Task: estimate the EAM (force field) result for Au6Cu (R-3m).
Answer: shear modulus (VRH average) 25.61 GPa, polycrystalline Young's modulus (Hill) 73.31 GPa, C11 210.4 GPa, C12 157.7 GPa, C13 148.3 GPa and C33 285.2 GPa

Task: estimate the Stillinger-Weber (force field) result for Cd2ZnHgSSe3 (Pm).
Answer: shear modulus (VRH average) 29.54 GPa, polycrystalline Young's modulus (Hill) 75.96 GPa, maximum zone-centre vibrational frequency of the computational cell 409.7 cm^-1, mixing energy relative to Cd2Hg2SSe3 and Cd2Zn2SSe3 in the Pm structure 0.820 meV per atom, Poisson's ratio (Voigt–Reuss–Hill average) 0.286 and longitudinal sound velocity vl (polycrystalline) 4.008 km s⁻¹

Q: What does SevenNet-l3i5+D3(BJ) (machine-learned potential) give for YTaBr8 (P2, monoclinic)?
A: The shear modulus (VRH average) is 5.42 GPa, the polycrystalline Young's modulus (Hill) is 14.17 GPa, the maximum zone-centre vibrational frequency of the computational cell is 257.6 cm^-1 and the Poisson's ratio (Voigt–Reuss–Hill average) is 0.307.

Task: estimate the MACE-MPA-0+D3(BJ) (machine-learned potential) result for Mg3SeO6 (R-3, rhombohedral).
Answer: shear modulus (VRH average) 76.91 GPa, polycrystalline Young's modulus (Hill) 195.2 GPa, C11 254.2 GPa, C12 85.60 GPa, C13 88.52 GPa and C33 232.7 GPa

Task: estimate the PET-OMat-S (machine-learned potential) result for K8LiAlP4 (C2/m, monoclinic).
Answer: shear modulus (VRH average) 6.62 GPa and polycrystalline Young's modulus (Hill) 17.05 GPa

Q: What does Tersoff (force field) give for ordered Si0.125Ge0.875 (P-43m, cubic)?
A: The shear modulus (VRH average) is 57.67 GPa, the polycrystalline Young's modulus (Hill) is 138.9 GPa, the mixing energy relative to Si and Ge in the Fd-3m structure is 3.595 meV per atom, the Poisson's ratio (Voigt–Reuss–Hill average) is 0.204, the Vickers hardness (empirical model) is 8.709 GPa and the longitudinal sound velocity vl (polycrystalline) is 5.572 km s⁻¹.

Task: estimate the PET-OMAD-S (machine-learned potential) result for ordered Sn0.25Si0.75S2 (C2, monoclinic).
Answer: shear modulus (VRH average) 11.41 GPa, polycrystalline Young's modulus (Hill) 28.42 GPa, maximum zone-centre vibrational frequency of the computational cell 551.0 cm^-1, mixing energy relative to SnS2 and SiS2 in the I-42d structure -4.609 meV per atom, Poisson's ratio (Voigt–Reuss–Hill average) 0.245 and longitudinal sound velocity vl (polycrystalline) 3.523 km s⁻¹

Q: What does PET-OMat-S+D3(BJ) (machine-learned potential) give for Mo2S3Te (Cm)?
A: The shear modulus (VRH average) is 34.95 GPa, the polycrystalline Young's modulus (Hill) is 87.16 GPa and the Poisson's ratio (Voigt–Reuss–Hill average) is 0.247.

Task: estimate the PET-MAD-S 1.6 (machine-learned potential) result for Sn3GeSi4C8 (R3m, rhombohedral).
Answer: shear modulus (VRH average) 131.8 GPa, polycrystalline Young's modulus (Hill) 318.2 GPa, C11 378.4 GPa, C12 94.97 GPa, C13 63.21 GPa and C33 428.2 GPa

Q: What does PET-MAD-S 1.6 (machine-learned potential) give for ordered HgS0.8Te0.2 (I-4m2, tetragonal)?
A: The shear modulus (VRH average) is 13.08 GPa, the polycrystalline Young's modulus (Hill) is 36.11 GPa, the C11 is 75.94 GPa, the C12 is 31.26 GPa, the C13 is 45.75 GPa and the C33 is 57.28 GPa.

Q: What does PBE give for Pb5S4Se (Immm)?
A: The shear modulus (VRH average) is 29.19 GPa, the polycrystalline Young's modulus (Hill) is 73.65 GPa, the Poisson's ratio (Voigt–Reuss–Hill average) is 0.262, the longitudinal sound velocity vl (polycrystalline) is 3.483 km s⁻¹ and the aggregate shear-wave velocity VS is 1.979 km s⁻¹.

Task: estimate the PET-OMAD-S (machine-learned potential) result for Bi3SbSe3Te3 (Cm).
Answer: shear modulus (VRH average) 17.23 GPa, polycrystalline Young's modulus (Hill) 43.50 GPa, Poisson's ratio (Voigt–Reuss–Hill average) 0.262, longitudinal sound velocity vl (polycrystalline) 2.671 km s⁻¹, aggregate shear-wave velocity VS 1.516 km s⁻¹ and ΘD (elastic) 160.9 K

Q: What does PBE give for perovskite barium stannate?
A: The shear modulus (VRH average) is 88.87 GPa, the polycrystalline Young's modulus (Hill) is 218.7 GPa, the C11 is 251.0 GPa, the C12 is 77.47 GPa, the C44 is 90.31 GPa and the Poisson's ratio (Voigt–Reuss–Hill average) is 0.231.
Measurements on BaSnO3 (Pm-3m) find a shear modulus of 99.9 GPa (polycrystal, 95% dense, ultrasonic pulse-echo), a Young's modulus of 244 GPa (cubic, ceramic, 298 K, about 95% dense) and a Poisson's ratio of 0.22 (cubic, ceramic).

Task: estimate the MACE-MPA-0 (machine-learned potential) result for Al2S3 (R-3c).
Answer: shear modulus (VRH average) 48.42 GPa, polycrystalline Young's modulus (Hill) 125.0 GPa, C11 173.1 GPa, C12 73.83 GPa, C13 57.27 GPa and C33 172.8 GPa

Task: estimate the SevenNet-l3i5 (machine-learned potential) result for CdInAlO4 (R3m, rhombohedral).
Answer: shear modulus (VRH average) 39.40 GPa, polycrystalline Young's modulus (Hill) 108.7 GPa, C11 202.6 GPa, C12 111.0 GPa, C13 117.1 GPa and C33 276.7 GPa

Q: What does PET-MAD-S 1.6 (machine-learned potential) give for ScInN2 (Pmmn)?
A: The shear modulus (VRH average) is 117.2 GPa, the polycrystalline Young's modulus (Hill) is 292.2 GPa, the Poisson's ratio (Voigt–Reuss–Hill average) is 0.247, the longitudinal sound velocity vl (polycrystalline) is 7.304 km s⁻¹, the aggregate shear-wave velocity VS is 4.235 km s⁻¹ and the ΘD (elastic) is 612.4 K.